greigite (Fe3S4): theory against experiment

### Density
| source | value | notes |
|---|---|---|
| r2SCAN+rVV10 | 4.11 g/cm³ | calculated |
| r2SCAN meta-GGA | 4.05 g/cm³ | calculated |
| expt. | 4.079 g/cm³ | greigite, calculated from X-ray cell |
| expt. | 4.08 g/cm³ | spinel, from unit cell |

### Volume
| source | value | notes |
|---|---|---|
| r2SCAN meta-GGA | 17.3 Å³/atom | calculated |
| r2SCAN+rVV10 | 17.06 Å³/atom | calculated |
| expt. | 17.20 Å³/atom | diffraction |

### Net moment
| source | value | notes |
|---|---|---|
| r2SCAN meta-GGA | 0.569 μB/atom | calculated |
| r2SCAN+rVV10 | 0.567 μB/atom | calculated |
| expt. | 0.5343 μB | saturation moment per atom, powder, 5 K, magnetometry |
| expt. | 0.534 μB/atom | at 5 K, from the saturation magnetisation, on a powder of microcrystals |